LiGaO2 (I41/amd) by DFT-LDA → calculated direct gap Eg,dir 3.710 eV; vs lab value: LiGaO2 (orthorhombic, Pna21): band gap = 5.6 eV
trigonal Al5 As5 Ga1 P1 (P3m1, no. 156), +2.4% biaxial strain in (0001), no Poisson relaxation by evGW0@r2SCAN → calculated direct gap Eg,dir 2.074 eV
K2InBiCl6 (R3), +2.25% shear strain between [11-20] and [0001] by DFT (PBEsol) → calculated direct gap Eg,dir 2.065 eV
orthorhombic silicon dioxide (C222₁, no. 20), under 4 GPa pressure by HSE06 hybrid DFT → calculated direct gap Eg,dir 7.761 eV; vs lab value: SiO2 (P42/mnm) at ambient pressure: optical gap = 8.75 eV (single crystal, 290 K, optical absorption threshold)